Simulation summary

vdW-DF-C09 gives murdochite-type Mg6MnO8 (-1% uniaxial deformation along [001]) a computed VBM–CBM gap of 2.12 eV.
DFT-PBEsol predicts that Ni5Ir (P4/mmm) has a computed VBM–CBM gap of 0.00 eV.
DFT-HSE06 gives Ga4B3N6P (#160) a computed VBM–CBM gap of 1.83 eV.
DFT-HSE06 predicts that ordered Mg0.4Hg0.6S (#119) has a computed VBM–CBM gap of 1.66 eV.
HSE06+D3 predicts that C5H13O3P (#14) (at 1 GPa) has a computed VBM–CBM gap of 6.93 eV.
HSE06+D3(BJ) predicts that C12H12Cl4N2Ni (#2) (lattice fixed to that of C12H12Cl4N2Pd) has a computed VBM–CBM gap of 2.28 eV.
HSE06+D3(BJ) predicts that C24H15AsF6O8S8 (P-1) has a computed VBM–CBM gap of 0.27 eV.
PBE0 gives Ag2Ga2STe3 (P1) a computed VBM–CBM gap of 2.03 eV.
DFT-HSE06 gives Zr2Ta3NbN2 (#99) a computed VBM–CBM gap of 0.00 eV.
optB88-vdW predicts that Sc3CuAu (#10) has a computed VBM–CBM gap of 0.00 eV.
evGW0@PBEsol predicts that K3Ag3SbAs (#160) (at 6 GPa) has a computed VBM–CBM gap of 1.23 eV.
DSH+SOC gives γ-TeO2 a computed VBM–CBM gap of 5.07 eV. Measurements on TeO2 (amorphous) find an optical gap of 3.37 eV.
SG4 predicts that LuAu3As2 (#12) has a computed VBM–CBM gap of 0.00 eV.
DSH predicts that CH3N3O2Se (#2) (at 8 GPa) has a computed VBM–CBM gap of 6.46 eV.
HSE12s gives C9H6FNO3S (#2) a computed VBM–CBM gap of 4.05 eV.
HSE06+D3(BJ) predicts that Ag2TeCl6 (#148) (R-3 chemical order, 33% hetero-pairs) (remark: doubtful: a label or description may not fit the structure that was computed) has a computed VBM–CBM gap of 2.76 eV.
DFT-HSE06 gives RbMgCrI6 (#149) a computed VBM–CBM gap of 2.21 eV.
SOGGA predicts that CrPtF6 (#2) (↑↓↑↓ spin stacking of (001) planes) (remark: doubtful: the run may have ended in a false, metastable or unconverged electronic or spin state) has a computed VBM–CBM gap of 0.00 eV.
DFT (LDA) gives KCdCrBr6 (P312) a computed VBM–CBM gap of 1.39 eV.
rev-vdW-DF2 gives orthorhombic SnSe (#62) a computed VBM–CBM gap of 0.52 eV. As measured, SnSe (Pnma) has a band gap of 0.9 eV (orthorhombic GeS type).
SCAN gives CaPdCuGa2 (#119) (at 10 GPa) a computed VBM–CBM gap of 0.00 eV.
SCAN gives Hg2Cd2S3Te (#8) a computed VBM–CBM gap of 0.00 eV.
DFT (LDA) predicts that PtCu3Al3 (R3m) has a computed VBM–CBM gap of 0.00 eV.
DFT-HSE06 predicts that TeOBr4 (#87) has a computed VBM–CBM gap of 0.98 eV.